Calculations on Ta8Cr in I4/mmm with LDA yield a volume of 17 Å³/atom.

With LDA, we obtain for Hf2CoAl4 in Cm, No. 8 (on the lattice of Ti2CoAl4) a density of states within about 0.2 eV of the Fermi level of 0.640 states/eV per atom.

Calculations on ScTe4 in P4/mcc, No. 124 with WC yield a volume of 30 Å³/atom.

Calculations on Al6N5As in R3, No. 146 with TASK yield a mean electron mass of 0.29 m_e.

Calculations on PdGeS4 in P2/m with rev-vdW-DF2 yield a mean distance from the Ge site to its 6 nearest neighbours of 2.425 Å.

Calculations on SrCaGeO4 in Cmcm, No. 63 with PBEsol yield an elastic Debye temperature of 570.5 K.

With r2SCAN, we obtain for L12 VCo3 (+2.4% biaxial strain in the (001) plane) a volume of 11 Å³/atom. In experiments on unstrained VCo3 (P6/mmm), the volume is 11.21 Å³/atom (diffraction).

With PET-OMat-S (machine-learned potential), we obtain for wurtzite LiBr a volume of 26 Å³/atom. As measured, LiBr (Fm-3m) has a volume of 20.81 Å³/atom (diffraction).

With PBEsol, we obtain for Li2InAlS2TeSe in P1 (remark: doubtful) a hole mass (harmonic mean over directions) of 1.488 m_e.

With r2SCAN, we obtain for Mg3ZnSTeSe2 in Amm2, No. 38 an energy of formation of -1.2 eV/atom.

Calculations on Mn2AlB2 MAB phase (-2% uniaxial strain along [001]) with HSE06 yield a calculated band gap of 0.0 eV. In experiments on unstrained Mn2AlB2 (Cmmm), the band gap is 0 eV (metallic, no gap).

Calculations on Li2PbSn in F-43m, No. 216 with PBEsol yield a volume of 24 Å³/atom.